DFT results

Calculations on LaTh3N5 in R3m with DFT-r2SCAN yield a V/N of 17.5 Å³ per atom.
With DFT-r2SCAN, we obtain for FeCoP in Pnma a V/N of 10.8 Å³ per atom.
With DFT-r2SCAN, we obtain for ZrAlSb in P4/nmm a V/N of 22.1 Å³ per atom.
Experimentally, EuCo2Al9 (P6/mmm) has a volume of 17.40 Å³/atom (293 K, diffraction). With DFT-r2SCAN, we obtain for EuCo2Al9 in P6/mmm a V/N of 17.1 Å³ per atom.
Calculations on ScCoNi in Imma with DFT-r2SCAN yield a V/N of 13.5 Å³ per atom.
With DFT-r2SCAN, we obtain for K2NaAlO3 in C2/m a V/N of 15.5 Å³ per atom.
Calculations on Ba3Al2SiO8 in P3m1 with DFT-r2SCAN yield a V/N of 13.8 Å³ per atom.
Calculations on NaAgO2 in C2/m with DFT-r2SCAN yield a V/N of 12.9 Å³ per atom.